[r²SCAN] ZrSnSe4, atomically thin sheet, in-plane strain: +1.5%, biaxial (remark: doubtful: the gap is so narrow that the bands may be crossed or inverted): calculated direct band gap = 0.543 eV
[PBE] InScAl2N4 in P-42m: calculated direct band gap = 2.488 eV
[GW (G0W0 from PBE)] Ge2BiScS5 in P3m1: calculated direct band gap = 1.186 eV
[AM05] MgCd2SSe2 in Imm2, -3.6% biaxial strain in (001), no Poisson relaxation: calculated direct band gap = 1.420 eV
[r2SCANh] α-NaVO3 in C2/c, +1% biaxial strain in the (001) plane: calculated direct band gap = 4.416 eV; vs experiment: unstrained NaVO3 (C2/c): band gap = 3.1 eV (powder, 295 K, diffuse reflectance)
[HSE06@PBE] Bi2Sb2Te3Se3, atomically thin sheet, in-plane strain: +1.6%, biaxial: calculated direct band gap = 1.101 eV
[HSE06] half-Heusler TiPtGe, +1% equibiaxial strain in (111): calculated direct band gap = 2.510 eV
[rev-vdW-DF2] PbSnS2 in Pmc2_1: calculated direct band gap = 1.001 eV